Simulation summary

Task: estimate the PET-MAD-S 1.6+D3(BJ) (machine-learned potential) result for Sc2GaF9 (P-3m1, No. 164) (-3.6% strain applied along the [0001] axis).
Answer: cell volume per atom 15 Å^3/atom

Q: What does r2SCAN+D3(BJ) give for C4H10O (P1)?
A: The cell volume per atom is 7 Å^3/atom.
Measurements on it find a volume of 7.99 Å³/atom (110 K, diffraction).

Task: estimate the r2SCAN+D3(BJ) result for C14H8ClNO2 (P212121, No. 19) (at 4.5 GPa).
Answer: cell volume per atom 9 Å^3/atom
Experimentally, C14H8ClNO2 (P212121) at ambient pressure has a volume of 10.99 Å³/atom (294 K, diffraction).

Q: What does MS-PBEl give for ScNbMnFe (P42/mmc, No. 131) (remark: doubtful)?
A: The cell volume per atom is 14 Å^3/atom.

Q: What does r2SCAN give for Cs2AgSbF6 (Fm-3m)?
A: The cell volume per atom is 20 Å^3/atom.

Task: estimate the PET-OMat-S (machine-learned potential) result for IrGa2O6 (Pnnm, No. 58).
Answer: cell volume per atom 11 Å^3/atom

Q: What does PBEsol give for alpha-tellurium dioxide (+3% isotropic strain within the (001) plane)?
A: The cell volume per atom is 15 Å^3/atom.
When unstrained TeO2 (P41212) is measured, the volume is 14.66 Å³/atom (diffraction).

Q: What does MACE-MPA-0 (machine-learned potential) give for Ru3Mo4 (I4/mmm, No. 139) (remark: doubtful: it relaxed to a cell whose proportions differ from the given one's by over 8%)?
A: The cell volume per atom is 15 Å^3/atom.